Computed values

Calculations on Ag2CdGeSe2Te2 in C2 (+1% uniaxial strain along [010]) with LDA (remark: without LO-TO splitting) yield a highest phonon wavenumber at q = 0 (without LO–TO splitting) of 251 cm^-1.
With r²SCAN+D3(BJ), we obtain for trigonal ZrTi₂Se₆ in P3̄m1 (remark: without LO-TO splitting) a highest phonon wavenumber at q = 0 (without LO–TO splitting) of 299 cm^-1.
Calculations on tetragonal Ba₂ScLiO₄ in P4/mmm with LDA (remark: without LO-TO splitting) yield a highest phonon wavenumber at q = 0 (without LO–TO splitting) of 838 cm^-1.
Calculations on rhombohedral Zn₂STe in R3m with HSE06 (remark: without LO-TO splitting) yield a highest phonon wavenumber at q = 0 (without LO–TO splitting) of 324 cm^-1.
With PBEsol, we obtain for Mo2Si3C5 in R3m (remark: without LO-TO splitting) a highest phonon wavenumber at q = 0 (without LO–TO splitting) of 828 cm^-1.
With vdW-DF-C09, we obtain for 1T-palladium diselenide (remark: without LO-TO splitting) a highest phonon wavenumber at q = 0 (without LO–TO splitting) of 228 cm^-1. Experimentally, PdSe2 (orthorhombic puckered pentagonal layered, Pbca) has a highest zone-centre phonon of 271.5 cm⁻¹ (300 K, Raman).
Calculations on monoclinic Ba₂SrPbPt₂O₆ in Cm (biaxial ε_∥ = +1.6%, (010) plane) with r2SCAN (remark: without LO-TO splitting) yield a highest phonon wavenumber at q = 0 (without LO–TO splitting) of 600 cm^-1.
Calculations on Tl2HfBr2I4 in C2/m with HSE06 (remark: without LO-TO splitting) yield a highest phonon wavenumber at q = 0 (without LO–TO splitting) of 199 cm^-1.
With PBEsol, we obtain for orthorhombic Rb₂CdO₂ in Ibam (remark: without LO-TO splitting) a highest phonon wavenumber at q = 0 (without LO–TO splitting) of 418 cm^-1.
Calculations on Mn3HgS3Te in Pmm2 (on the lattice of Mg3HgS3Te) with r2SCAN (remark: without LO-TO splitting) yield a highest phonon wavenumber at q = 0 (without LO–TO splitting) of 277 cm^-1.
With r2SCAN, we obtain for orthorhombic In₂Ga₄PAs₅ in Pmm2 (ε_[001] = -2.4%, uniaxial) (remark: without LO-TO splitting) a highest phonon wavenumber at q = 0 (without LO–TO splitting) of 362 cm^-1.
Calculations on cubic platinum digermanide (PtGe₂) in Fm3̄m (fixed PtSn₂ cell) with PBEsol (remark: without LO-TO splitting) yield a highest phonon wavenumber at q = 0 (without LO–TO splitting) of 82 cm^-1.
With r2SCAN, we obtain for cubic barium hexafluorogermanate (BaGeF₆) in Fm3̄m (fixed BaSnF₆ cell) (remark: without LO-TO splitting) a highest phonon wavenumber at q = 0 (without LO–TO splitting) of 594 cm^-1.
With MACE-MPA-0 (machine-learned potential), we obtain for tetragonal Y₄AgZn in P4/mmm (remark: without LO-TO splitting) a highest phonon wavenumber at q = 0 (without LO–TO splitting) of 134 cm^-1.
Calculations on orthorhombic Mo₃Co in Cmmm with PBEsol (remark: without LO-TO splitting) yield a highest phonon wavenumber at q = 0 (without LO–TO splitting) of 279 cm^-1.
With PBEsol, we obtain for tetragonal TaW₇ in P4/mmm (remark: without LO-TO splitting) a highest phonon wavenumber at q = 0 (without LO–TO splitting) of 222 cm^-1.